Calculated properties

According to hybrid DFT (HSE06), orthorhombic Ge1 Hf1 Te3 [Pnma] has an energy of formation of -0.6 eV per atom. According to DFT (r2SCAN), orthorhombic tungsten cobalt boride (WCo2B4) [Immm] has an energy of formation of -0.3 eV per atom. At the DFT (r2SCAN) level, 1:2 ordered perovskite Ba3CaNb2O9 shows an energy of formation of -3.2 eV per atom. According to DFT (r2SCAN), K2CuNbSe4 [Fddd] has an energy of formation of -1.1 eV per atom. At the DFT (r2SCAN) level, rhombohedral Dy2 S1 Se1 [R-3m] shows an energy of formation of -2.2 eV per atom. According to DFT (r2SCAN), fluorite-type PtSn2 [Fm-3m] has an energy of formation of -0.4 eV per atom. At the r2SCAN+rVV10 level, CaScSb [I4/mmm] shows an energy of formation of -1.0 eV per atom. According to r2SCAN+rVV10, AuIn2 [Fm-3m] has an energy of formation of -0.3 eV per atom. Experiment gives it a formation enthalpy of -18 kcal/mol (298.15 K). At the DFT (r2SCAN) level, monoclinic Ti7Sn4 intermetallic [Pm] shows an energy of formation of -0.3 eV per atom. At the DFT (r2SCAN) level, monoclinic manganese gallium fluoride (MnGa2F6) [C2/c] shows an energy of formation of -2.7 eV per atom. At the DFT (r2SCAN) level, Ba4ZnO [R-3m] shows an energy of formation of -0.8 eV per atom. At the DFT (r2SCAN) level, monoclinic tin tantalum niobium oxide (SnTaNbO6) [Cc] shows an energy of formation of -2.7 eV per atom. At the DFT (r2SCAN) level, VPt8 [I4/mmm] shows an energy of formation of -0.3 eV per atom. According to DFT (r2SCAN), orthorhombic hafnium tantalum nitride (Hf3TaN2) [Cmcm] has an energy of formation of -1.2 eV per atom. According to r2SCAN+U, NaCaMgFeSi4O12 [C2] has an energy of formation of -3.0 eV per atom. At the hybrid DFT (HSE06) level, tetragonal Ag4 O4 Si1 [P42/n] shows an energy of formation of -1.0 eV per atom. At the DFT (r2SCAN) level, monoclinic C12 Hf18 O5 Si1 [Cm] (spin-unpolarized) shows an energy of formation of -1.5 eV per atom. According to DFT (r2SCAN), HfMoN2 [P63/mmc] has an energy of formation of -1.0 eV per atom. At the r2SCAN+rVV10 level, rhombohedral Sb2 Sn1 Te4 [R-3m] shows an energy of formation of -0.2 eV per atom. Experiment gives it a formation enthalpy of -143.6 kJ/mol (powder, 298 K, EMF of concentration cells). According to DFT (r2SCAN), tetragonal cesium strontium bromide (Cs3Sr2Br7) [I4/mmm] has an energy of formation of -2.2 eV per atom. According to r2SCAN+rVV10, tetragonal Ga4 Ge1 Sb2 Se1 [I-42m] has an energy of formation of -0.2 eV per atom. According to DFT (r2SCAN), orthorhombic lanthanum niobium oxide (LaNb3O9) [Cmcm] has an energy of formation of -3.1 eV per atom. At the r2SCAN+U+rVV10 level, ilmenite-type ZnMnO3 shows an energy of formation of -1.8 eV per atom. At the DFT (r2SCAN) level, Mn2FeGaN [C2/m] shows an energy of formation of -0.3 eV per atom.